Computed values

1. MgAcSrAsO6 (P4/nmm, #129): HSE06 calculated electronic band gap 4.74 eV
2. Mg3Nd6O2N2Se6F2 (P-1, #2): r2SCAN (remark: 4f levels left out) calculated electronic band gap 2.85 eV
3. CmHf16V(CN2)9N18 (P3): HSE06 calculated electronic band gap 2.66 eV
4. Pb2Li6O7 (P-1, #2): HSE06 calculated electronic band gap 2.81 eV
5. tetradymite-type Bi2TeSe2: HSE06 with spin-orbit coupling calculated electronic band gap 0.18 eV [observed: Bi2TeSe2 (alloy, R-3m): band gap 0.25 eV (ARPES at 10-80 K)]
6. SnSr3S4 (Pmmm, #47): HSE06 calculated electronic band gap 1.97 eV
7. SnMg2SeI4 (Cmcm, #63): HSE06 calculated electronic band gap 2.51 eV
8. rhombohedral double perovskite TaBiBa2O6: HSEsol calculated electronic band gap 3.47 eV [observed: TaBiBa2O6 (R-3): band gap 3.2 eV (film, 40 nm, optical absorption)]